DFT results

Bi2S2Se in R-3m; rev-vdW-DF2; harmonic mean of the directional hole effective masses 0.412 m_e; arithmetic mean of the Voigt and Reuss shear moduli 21.77 GPa; Young's modulus (Voigt–Reuss–Hill average) 54.06 GPa; stiffness matrix element C11 86.40 GPa; stiffness matrix element C12 26.06 GPa
CSe2 in Pbcn, #60, P = 6 GPa; EV93 (remark: doubtful); harmonic mean of the directional hole effective masses 0.407 m_e
ScGaH4F2 in I4/mmm; DFT-HSE06 (remark: doubtful); harmonic mean of the directional hole effective masses 0.540 m_e
2H-WSe2, +3.38% shear, axes [1-100] and [11-20]; DFT (LDA); harmonic mean of the directional hole effective masses 0.835 m_e; median photon energy hν for optical transitions 4.218 eV; strain energy 5.949 meV atom⁻¹; shear component of the stress tensor 2.893 GPa; vs measured: WSe2 (monolayer, P63/mmc): hole mass = 0.45 m_e (monolayer, temperature dependence of Shubnikov-de Haas oscillation amplitude)